Computed values

Compound & Symmetry & experimental value & Functional & Result \\
\hline
Na$_4$Ni$_3$MnO$_8$ & C2/m & - & r2SCAN+U shifted to the HSE06 gap & calculated onset above band gap 0.48 eV; onset of direct absorption at 10 per μm 2.29 eV; direct absorption at 589 nm 0.00 per μm; efficiency of an ideal solar cell 0.5 μm thick by direct absorption 14.0 % \\
TaMnRuGa & F-43m & - & DFT (r2SCAN) & unscreened plasma energy of free electrons 3.00 eV; lowest plasmon 19.10 eV; sunlight absorbed by an opaque piece 48 %; daylight through a 10 nm film 20 %; mean interband ε2 from 800 to 2500 nm 29 \\
ScIr$_2$Ga$_2$ & P4/mbm & - & DFT (r2SCAN) & shear modulus 42.0 GPa; Young's modulus 117 GPa; Poisson ratio 0.40; density 12.3 g/cm³; hydrostatic bulk modulus 190 GPa; universal anisotropy index 13 \\
Sr$_2$MnGaO$_5$ & Fmmm & Sr2MnGaO5 (Ima2): volume 13.32 Å³/atom (diffraction) & r2SCAN+U & volume 13.4 Å³/atom \\
Fe$_5$Rh$_6$Zn & Immm & - & DFT (r2SCAN) & elastic constant (C11) 358 GPa; elastic constant (C12) 161 GPa; elastic constant (C13) 116 GPa; elastic constant (C22) 309 GPa; elastic constant (C23) 164 GPa; elastic constant (C33) 356 GPa \\
NaPb$_2$InCl$_8$ & P2/m & - & r2SCAN+rVV10 & mean electron effective mass 1.60 m_e \\
NbPtCu & P-6m2 & - & DFT (r2SCAN) & reflectance (450 nm) 64 %; reflectance (550 nm) 49 %; reflectance (633 nm) 52 %; reflectance (650 nm) 54 % \\
K$_4$GeO$_4$ (potassium orthogermanate) & P2$_1$/c & - & DFT (r2SCAN) & electron density of states mass 0.45 m_e; effective density of conduction states at 300 K 7.6e+18 per cm³; distance to the next conduction band 1.61 eV; hole mass 22 m_e; hole density of states mass 18 m_e; effective density of valence states at 300 K 1.9e+21 per cm³ \\
RbTlCdCl$_6$ & P312 & - & r2SCAN+rVV10 shifted to the HSE06 gap & refractive index at 589 nm (across c) 1.81; refractive index at 589 nm (along c) 1.79 \\
Cr$_4$Mn & I4/m & - & DFT (r2SCAN) & quadrupole coupling size (Mn) 7.88 MHz; highest NQR line (Mn) 2.36 MHz \\
Na$_2$PdH$_6$ & Fm-3m & - & DFT (r2SCAN) & field gradient Vzz (Na) 0.00 ×10²¹ V/m²; field gradient Vzz (Pd) 0.00 ×10²¹ V/m²; field gradient Vzz (H) 1.06 ×10²¹ V/m²; field gradient's asymmetry (H) 0.00; quadrupole coupling size (H) 0.073 MHz; highest NQR line (H) 0.055 MHz \\
FePd5Cu6 & Immm & - & DFT (r2SCAN) & mean Bader charge (Fe) 0.70 e; mean Bader charge (Pd) -0.34 e; mean Bader charge (Cu) 0.16 e \\